Simulation summary

According to PBE, Hg1 Se1 Sn1 Te1 (space group R3m, rhombohedral) has an energy of formation of -0.23 eV/atom.

At the RPBE+D3 level, Al1 Ga2 In1 O6 (space group R3, rhombohedral) (remark: doubtful: it includes the strain energy of another functional's geometry) shows an energy of formation of -1.94 eV/atom.

At the r²SCAN level, Fe1 Ru1 (space group Cmmm, orthorhombic) (remark: doubtful: it includes the strain energy of another functional's geometry) shows an energy of formation of 0.16 eV/atom.

At the PET-MAD-S 1.6 (machine-learned potential) level, Ca3 F3 P1 (space group Pm-3m, cubic) shows an energy of formation of -2.88 eV/atom.

At the PET-MAD-S 1.6 (machine-learned potential) level, N6 Sc5 Y1 (space group P2/m, monoclinic) shows an energy of formation of -2.15 eV/atom.

At the PBE+D3(BJ) level, Ag1 Ga1 S1 Se1 (space group R3m, rhombohedral) shows an energy of formation of -0.02 eV/atom.

At the PET-MAD-S 1.6+D3(BJ) (machine-learned potential) level, In2 S1 Se1 (space group R3m, rhombohedral) shows an energy of formation of -0.71 eV/atom.

At the PBE level, Hf1 N4 O4 Ti1 W2 (space group Cm, monoclinic) shows an energy of formation of -1.72 eV/atom.

According to AM05, NaLi2CuO2 (space group I4mm) has an energy of formation of -1.34 eV/atom.

At the MS2 level, hafnium(IV) silicate (HfSiO4) (space group Cmmm, orthorhombic) (remark: doubtful: it includes the strain energy of another functional's geometry) shows an energy of formation of -2.87 eV/atom. In the lab, HfSiO4 (I41/amd) shows a formation enthalpy of -2050 kJ/mol, or -3.542 eV/atom (powder, 298 K, drop solution calorimetry).

At the revTPSS level, ZrWHf2N4 (space group P-3m1) (remark: doubtful: it includes the strain energy of another functional's geometry) shows an energy of formation of -1.11 eV/atom.

At the PBEsol level, Al1 O6 Sc1 Y2 (space group P-6m2, hexagonal) shows an energy of formation of -3.46 eV/atom.

At the LDA level, Mo3 S8 W1 (space group Imm2, orthorhombic) (remark: doubtful: it includes the strain energy of another functional's geometry) shows an energy of formation of -1.14 eV/atom.

According to LDA, LiMgGa2Ge2 (space group P3m1) (remark: doubtful: it includes the strain energy of another functional's geometry) has an energy of formation of -0.17 eV/atom.

According to PBEsol, Nb1 O6 Ru1 Sr2 (space group P4/mmm, tetragonal) has an energy of formation of -2.52 eV/atom.

At the PBEsol level, Ag3Sb (space group Pmm2) shows an energy of formation of 0.07 eV/atom. In the lab, Ag3Sb (Pmm2) shows a formation enthalpy of -0.5199 kJ/mol, or -0.001347 eV/atom (powder, EMF).